Computed values

Formula, Symmetry, Case, Functional, Calculated min. direct gap [eV], experiment
Cd₂Se₃Zn, I4̄m2, "+3% biaxial strain in the (001) plane, other dimensions held", HSE06@PBE, 1.373, "unstrained Cd2Se3Zn (alloy, P63mc): band gap = 1.99 eV (295 K, photoluminescence)"